DFT results

formula  space group  case  theory  remark  result  experimental value
SrAlSi  P-6m2  -  LAK  -  DOS within ~0.4 eV of E_F 0.349 states/eV per atom  -
LaRu3C2  P6/mmm  -  r2SCAN meta-GGA  -  DOS within ~0.4 eV of E_F 0.329 states/eV per atom  -
Si5C3Ge2  Cm  -  GFN1-xTB (tight binding)  -  DOS within ~0.4 eV of E_F 0.111 states/eV per atom  -
silver(I) sulfide (Ag2S)  Cmcm  -  PET-OMAD-S (machine-learned potential)  -  volume per atom 19 Å³ per atom  Ag2S (P21/c): volume = 18.90 Å³/atom (diffraction)
AuCuSn2  P-6m2  lead substituting for tin (Pb_Sn) (next to 6 Au), 1 in 16  r2SCAN meta-GGA  -  substitutional energy 0.1 eV  -
face-centered cubic cobalt metal  -  substitutional vanadium, 1 in 27  MACE-MPA-0 (machine-learned potential)  -  substitutional energy -0.2 eV  -
WMo2Si6  C222  (0 0 1) facet, 13.2 Å film  revPBE  -  electron work function 4.3 eV  -
Ir3Te5Se  Cm  -  r2SCAN meta-GGA  -  DOS within ~0.4 eV of E_F 0.215 states/eV per atom; mixing enthalpy with respect to C2/m IrTe2 and C2/m IrSe2 -5.099 meV/atom  -
Zr3Cu4Pb2  P-62m  -  SCAN  doubtful: it includes the strain energy of another functional's geometry  E_f -0.2 eV per atom  -
SrHf5  P2/m  (1 1 0) facet, 5.6 Å film  PET-OMat-S (machine-learned potential)  -  surface energy γ 0.9 J/m²  -
CaMgNi4  F-43m  Cu substituting for Ni, 1 in 16  DFT (PBEsol)  -  a-axis length 6.923 Å; average distance from the dopant site to its 6 nearest neighbors 2.469 Å; per-atom volume change ΔV/V_0 0.620 %  -
ThAl4C4  I4/m  -  r2SCAN meta-GGA  -  DOS within ~0.4 eV of E_F 0.067 states/eV per atom  -
B4 magnesia  -  aluminum substituting for magnesium (Al_Mg), 1 in 18  DFT (PBEsol)  -  a-axis length 3.290 Å; cell length c 5.076 Å; average distance from the dopant site to its 4 nearest neighbors 1.812 Å; per-atom volume change ΔV/V_0 0.561 %  -
titanium mononitride (TiN)  -  (11-20) surface slab, about 7 Å thick, with Cr for the outermost Ti  DFT (PBEsol)  -  calculated E_g 0.0 eV  -
alpha-Si3N4  P31c  C substituting for N (site 4 of 4), 1 in 16  r2SCAN meta-GGA  -  total spin moment per cell 1 μB; maximum site-projected spin moment 0.390 μB  -
rock salt rubidium chloride  -  (0 0 1) facet, 16.3 Å film  PBE+D3(BJ)  -  VBM depth below vacuum 6.0 eV  -
TiNbCN  R3m  manganese substituting for titanium (Mn_Ti), 1 in 7  DFT (PBE)  -  DOS within ~0.4 eV of E_F 0.406 states/eV per atom; spin polarization around the Fermi energy 5.40 %; total spin moment per cell 1.75 μB; maximum site-projected spin moment 1.778 μB  -
ordered GaAs0.25Sb0.75  Amm2  neutral antisite arsenic on the antimony sublattice (As_Sb) (site 1 of 2), 32-atom cell, from the pure elements  PET-OMat-S (machine-learned potential)  -  E_form -0.3 eV  -
NaMgF3  Pnma  neutral F vacancy (3-fold site), 40-atom cell, from the pure elements  SevenNet-l3i5 (machine-learned potential)  -  E_form 5.6 eV  -
Ba3SrNb2O9  P-3m1  -  PBE0@PBE  -  calculated largest E_g near the Fermi energy 5.574 eV; calculated energy gap between occupied and unoccupied states 5.574 eV  -
HfSnS2Se2  Pm  sheet, 2 layers  PBE+D3(BJ)  -  cleaving energy 0.4 J/m²  -
NiAl2  I4/mmm  zinc substituting for aluminum (Zn_Al), 1 in 18  DFT (PBEsol)  -  substitutional energy -0.1 eV  -
SrCaSTe  R3m  (11-20) facet, 6.6 Å film  DFT (PBE)  -  average nearest-neighbor distance 2.904 Å; separation of the film's two opposite outermost atomic planes 4.931 Å; smallest interatomic separation 2.749 Å  -
Cd10SeSTe8  Pm  -  revPBE+D3(BJ)  -  calculated E_g 0.4 eV  -
NbMoS2Se2  Pm  -  PBE+D3(BJ)  -  a-axis length 5.713 Å; b-axis lattice constant 3.298 Å; cell length c 6.335 Å; theoretical density 6.017 g/cm³; average nearest-neighbor distance 2.455 Å; conventional-cell β 108.2 degrees  -
ordered GeSe0.5Te0.5  P3m1  aluminum substituting for germanium (Al_Ge) (site 6 of 6), 1 in 18  AM05  -  calculated largest E_g near the Fermi energy 0.375 eV; calculated energy gap between occupied and unoccupied states 0.000 eV  -
Sn2Si3C4Ge  R3m  -  DFT (PBEsol)  without LO-TO splitting  ω_max(Γ) 816 1/cm  -
indium monobismuthide (InBi)  P4/nmm  (1 0 0) facet, 7.4 Å film  DFT (PBE)  -  average nearest-neighbor distance 3.252 Å; separation of the film's two opposite outermost atomic planes 4.948 Å; smallest interatomic separation 3.189 Å  -
NaI  Fm-3m  neutral F interstitial, 32-atom cell  DFT (PBEsol)  doubtful: the moment doesn't fit the electron count, so bands are partly filled on this k-mesh  total spin moment per cell 0.819 μB; maximum site-projected spin moment 0.059 μB  -
Ru2Fe4CoNi5  I4mm  -  DFT (PBE)  doubtful: it includes the strain energy of another functional's geometry  E_f 0.0 eV per atom  -
ordered Hf0.5Ti0.5Si2  Amm2  neutral antisite hafnium on the titanium sublattice (Hf_Ti), 30-atom cell, from the pure elements  rev-vdW-DF2  doubtful: it includes the strain energy of another functional's geometry  E_form -0.1 eV  -
silicon dioxide (SiO2)  P1  nitrogen substituting for oxygen (N_O) (site 3 of 8), 1 in 16  DFT (PBE)  -  total spin moment per cell 1 μB; maximum site-projected spin moment 0.509 μB  -